DFT results

formula  space group  case  method  result  experimental value
double perovskite Cs₂F₆InK  -  -  DFT-PBE  formation energy -2.7 eV per atom  -
HoMo6S8  R-3  -  DFT-r2SCAN  formation energy -1.1 eV per atom  -
Zr3S4  Cmmm  -  DFT-r2SCAN  formation energy -1.8 eV per atom  -
LiBeNbO3  P3m1  -  DFT-r2SCAN  volume 9 Å³ per atom  -
BCHfNi  P4/nmm, #129  -  DFT-r2SCAN  formation energy -0.7 eV per atom  -
NiZr₂S₄ (nickel zirconium sulfide)  C2/m, #12  NM calculation  r²SCAN+rVV10  formation energy -1.6 eV per atom  -
NaTl (sodium thallide)  P6₃/mmc, #194  -  DFT-r2SCAN  volume 30 Å³ per atom  NaTl (Fd-3m): volume 26.19 Å³/atom (diffraction)
K₂CaMgP₂ (potassium calcium magnesium phosphide)  Ibam, #72  -  HSEsol  formation energy -0.8 eV per atom  -
BiAlF₆ (bismuth aluminum fluoride)  P4₁22, #91  -  PBE0  calculated least direct gap 7.18 eV; calculated band gap with spin-orbit coupling 5.96 eV; density 3.51 g/cm³; energy above competing phases 68 meV/atom  -
CsSbF6  R-3  -  DFT-HSE06  calculated band gap 7.8 eV  -
CsKSe (cesium potassium selenide)  Pnma, #62  -  DFT-HSE06  calculated band gap 3.2 eV  -
intermetallic NaRh₆Sn₄  P6̄m2, #187  -  DFT-r2SCAN  formation energy -0.4 eV per atom  -
KCuZnTe₂ (potassium copper zinc telluride)  I4̄m2, #119  -  DFT-r2SCAN  density 5.15 g/cm³; energy above competing phases 36 meV/atom; cohesive energy 2.78 eV/atom  KCuZnTe2 (tetragonal, I4/mmm): density 5.172 g/cm³ (X-ray density)
Sc₃Si (scandium silicide)  Pm3̄m, #221  -  DFT-PBE  net magnetic moment 0.3 μB per atom  -
Pd₃PbBiS₂ (palladium lead bismuth sulfide)  R3̄m, #166  -  DFT-r2SCAN  volume 21 Å³ per atom  -
LiMg₂MnO₄ (lithium magnesium manganese oxide)  P4/mmm, #123  -  r²SCAN+U  density 4.06 g/cm³; states at Fermi level 0.07 per eV per atom  -
Fe₂Li₄O₉  P1, #1  -  DFT-PBE  formation energy -1.3 eV per atom  -
Ca13Pt2Cd2  Immm  -  DFT-r2SCAN  net magnetic moment 0.0 μB per atom  -
C15 Co₂Nb  Fd3̄m, #227  -  DFT-PBE  net magnetic moment 0.0 μB per atom  -
RbClO₄ (rubidium perchlorate)  Pnna, #52  -  DD-r²SCANH with spin-orbit coupling  calculated band gap 10.8 eV  -
Sc3Al  P63/mmc  -  DFT-PBE  formation energy -0.3 eV per atom  -
TmMg2  P63/mmc  -  DFT-PBE  formation energy -0.1 eV per atom  -
Y₂SnSe₅ (yttrium tin selenide)  C2/c, #15  -  r²SCAN+rVV10  formation energy -1.4 eV per atom  -
intermetallic HoAu₃  P6₃/mmc, #194  -  DFT-r2SCAN  bulk modulus 115 GPa  -